When 2H-YCuO2 [P6_3/mmc] is calculated with r2SCAN, the cell volume per atom is 15.3 Å^3/atom.
We ran PET-OMAD-S (machine-learned potential) on cubic MgY3N [Pm-3m] (biaxially strained by +1.5% in the (001) plane) and found that its cell volume per atom is 22.7 Å^3/atom.
We ran r2SCAN on tetragonal CuIn2PSe2 [I-4m2] (pressure: 2 GPa) and found that its cell volume per atom is 24.3 Å^3/atom.
We ran r²SCANh+SOC on rhombohedral BaSnS3 [R-3c] and found that its cell volume per atom is 25.2 Å^3/atom.
We ran BEEF-vdW on monoclinic CuNiGe3O8 [Cm] and found that its cell volume per atom is 10.8 Å^3/atom.
We ran r2SCAN on monoclinic Sr2Cd4AlInSi2 [C2] (pressure: 1.5 GPa) and found that its cell volume per atom is 23.3 Å^3/atom.
We ran rSCAN on NaCl-type aluminum phosphide and found that its cell volume per atom is 16.0 Å^3/atom.
When Rb2HfBr4I2 [C2/m] is calculated with PET-OMat-S (machine-learned potential), the cell volume per atom is 41.2 Å^3/atom.
We ran PET-OMat-S (machine-learned potential) on hexagonal Li2Be2PAs [P-6m2] and found that its cell volume per atom is 14.9 Å^3/atom.
We ran rVV10 on trigonal PtZrSe3Te [P3m1] and found that its cell volume per atom is 25.2 Å^3/atom.
When tetragonal dihafnium nitride [I4_1/amd] is calculated with SevenNet-0 (machine-learned potential), the cell volume per atom is 15.9 Å^3/atom.
We ran HSE03 on tetragonal Fe3GeAl2 [P4/mmm] (remark: doubtful: the cell isn't fully relaxed) and found that its cell volume per atom is 13.0 Å^3/atom.
When half-Heusler YPdSb [F-43m] is calculated with PET-MAD-S 1.6+D3(BJ) (machine-learned potential), the cell volume per atom is 23.3 Å^3/atom.
When trigonal Sn3SSe5 [P3m1] is calculated with r²SCAN+D3(BJ), the cell volume per atom is 25.7 Å^3/atom.
When orthorhombic IrRuSi2 [Pmn2_1] is calculated with PET-OMat-S (machine-learned potential), the cell volume per atom is 13.9 Å^3/atom.
When hexagonal PtB3 [P-6m2] is calculated with LDA, the cell volume per atom is 8.6 Å^3/atom.
We ran r2SCAN on cubic Cu2C [Fm-3m] and found that its cell volume per atom is 10.0 Å^3/atom.
We ran PBEsol on tetragonal Ti5Mo [P4/mmm] and found that its cell volume per atom is 16.3 Å^3/atom.
When tetragonal Mg4ZnO5 [I4/m] (biaxially strained by +0.5% in the (100) plane) is calculated with PBEsol, the cell volume per atom is 9.5 Å^3/atom.
When rhombohedral Sn2SiGe2 [R3m] is calculated with PBEsol, the cell volume per atom is 26.8 Å^3/atom.
When C54 RuAl2 (biaxially strained by -3% in the (001) plane) is calculated with r2SCAN, the cell volume per atom is 13.1 Å^3/atom.
We ran PBEsol on tetragonal AuPd2In [I4/mmm] and found that its cell volume per atom is 16.3 Å^3/atom.
When CsLiCdSe2 [I-4m2] is calculated with PET-OMat-S (machine-learned potential), the cell volume per atom is 29.7 Å^3/atom.
When tetragonal In2Sn2BiSb [P-4m2] is calculated with SOGGA, the cell volume per atom is 31.3 Å^3/atom.
We ran r2SCAN on monoclinic SrCaPbSnO6 [Pc] and found that its cell volume per atom is 13.5 Å^3/atom.
We ran PET-MAD-S 1.6 (machine-learned potential) on Al2NP [Pmn21] (at 6 GPa) and found that its cell volume per atom is 14.0 Å^3/atom.
When tetragonal Ga2AlNP2 [I-4m2] (+3% [001] uniaxial strain) is calculated with MS-PBEl, the cell volume per atom is 17.5 Å^3/atom.
In experiments on ZnMoO4 (P-1), the volume is 14.27 Å³/atom (diffraction). When monoclinic zinc molybdate [P2_1/c] is calculated with r2SCAN (remark: doubtful: the cell may not be fully relaxed), the cell volume per atom is 26.1 Å^3/atom.
We ran SevenNet-l3i5 (machine-learned potential) on orthorhombic MnPtNi4 [Cmmm] (+1.5% [100] uniaxial strain) and found that its cell volume per atom is 12.0 Å^3/atom.
We ran optB86b-vdW on tetragonal PdInSn [P4_2/mmc] and found that its cell volume per atom is 22.4 Å^3/atom.
When trigonal Ba2SrCaTa2O9 [P-3m1] is calculated with PBEsol, the cell volume per atom is 14.3 Å^3/atom.
We ran r2SCAN on hexagonal Ti4AsN2S [P-6m2] and found that its cell volume per atom is 12.5 Å^3/atom.